First-principles data

Within r2SCAN+rVV10, NaBe₄P₃ (space group P4/mmm, No. 123) is found to have a mean atomic volume of 14.6 Å³ per atom. Within HSE, Ra₂HfWO₆ (space group I4/mmm, No. 139) is found to have a mean atomic volume of 14.4 Å³ per atom. Ba₂ZnI₄F₂ (space group P4̄m2, No. 115) was studied in r²SCAN, where its mean atomic volume equals 33.8 Å³ per atom. Mn₂Ni₄CuAl (space group I4/mmm, No. 139) was studied in r²SCAN, where its mean atomic volume equals 11.8 Å³ per atom. Within r²SCAN, SrRu₂B₂ (space group Fddd, No. 70) is found to have a mean atomic volume of 15.2 Å³ per atom. KNaAl2S4 (space group P21) was studied in r2SCAN+rVV10, where its mean atomic volume equals 23.0 Å³ per atom. PbSnSeS (space group P2₁/m, No. 11) was studied in r2SCAN+rVV10, where its mean atomic volume equals 26.6 Å³ per atom. Within r2SCAN+U, NaMn₂FeO₄ (space group I4̄, No. 82) is found to have a mean atomic volume of 13.2 Å³ per atom. Within GGA-PBE, LaCuZnP2 (space group P21/m) is found to have a mean atomic volume of 19.5 Å³ per atom. CuNb₃Se₆ (space group P6₃22, No. 182) was studied in r2SCAN+rVV10, where its mean atomic volume equals 20.6 Å³ per atom. Within r²SCAN, MgIr₃B₂ (space group P6₂22, No. 180) is found to have a mean atomic volume of 12.5 Å³ per atom. Within r2SCAN+U, Cd₂VO₃(PO₄) (space group Cm, No. 8) is found to have a mean atomic volume of 13.3 Å³ per atom. Within r²SCAN, AcSiO₂N (space group C2, No. 5) is found to have a mean atomic volume of 15.3 Å³ per atom. CsBH₄S₄ (space group I4̄, No. 82) was studied in r²SCAN, where its mean atomic volume equals 19.3 Å³ per atom. Na₂ZnCo₂O₅ (space group P3̄, No. 147) was studied in r²SCAN, where its mean atomic volume equals 10.7 Å³ per atom. Within r²SCAN, TaWRe (space group Cmmm, No. 65) is found to have a mean atomic volume of 16.1 Å³ per atom. Within r²SCAN, KBaW2O6 (space group P4/mmm) is found to have a mean atomic volume of 12.7 Å³ per atom. Within r2SCAN+D4, NO₂ (space group Cm, No. 8) is found to have a mean atomic volume of 12.8 Å³ per atom. In experiments on NO2 (P21/c), the volume is 13.54 Å³/atom (228 K, diffraction). MoN₂H₂ (space group I4̄2d, No. 122) was studied in r²SCAN, where its mean atomic volume equals 10.5 Å³ per atom. Within r²SCAN, BaPa₂O₆ (space group R32, No. 155) is found to have a mean atomic volume of 18.1 Å³ per atom. MnPtBeGa (space group I4̄m2, No. 119) was studied in r²SCAN, where its mean atomic volume equals 13.0 Å³ per atom. CaMgNi4H4 (space group Pmn21) was studied in r²SCAN, where its mean atomic volume equals 9.7 Å³ per atom. Within r2SCAN+D3, ordered TiNBr₀.₅Cl₀.₅ (space group Pmmn, No. 59) is found to have a mean atomic volume of 17.4 Å³ per atom. Within r2SCAN0, Li₃PO₄ (space group I4̄2m, No. 121) is found to have a mean atomic volume of 9.4 Å³ per atom. Measurements on Li3PO4 (Pnma) find a volume of 9.85 Å³/atom (diffraction). Mn3InCr2O9 (space group P63cm) was studied in r²SCAN, where its mean atomic volume equals 10.5 Å³ per atom. BaAgScTe3 (space group Cmcm) was studied in HSEsol, where its mean atomic volume equals 29.6 Å³ per atom. Within GGA-PBE, B2SO6 (space group I-42d) is found to have a mean atomic volume of 10.3 Å³ per atom. Within r²SCAN, Bi2Be2O5 (space group C2) is found to have a mean atomic volume of 12.7 Å³ per atom. MnZrW2I12 (space group P2/m) was studied in r2SCAN+U+rVV10, where its mean atomic volume equals 37.9 Å³ per atom. Tl5Se2I (space group I4/mcm) was studied in r2SCAN+rVV10, where its mean atomic volume equals 31.8 Å³ per atom. Within r2SCAN+rVV10, La2SnSb4 (space group P-4m2) is found to have a mean atomic volume of 31.6 Å³ per atom. Within r²SCAN, SrTcRhSi₂ (space group P4/nmm, No. 129) is found to have a mean atomic volume of 18.3 Å³ per atom.